Calculated properties

Calculations on orthorhombic SiS₂ (-1.5% uniaxial strain parallel to [100]) with rVV10 yield an atomic volume of 24.3 Å³ per atom. In the lab, unstrained SiS2 (Ibam) shows a volume of 24.65 Å³/atom (diffraction).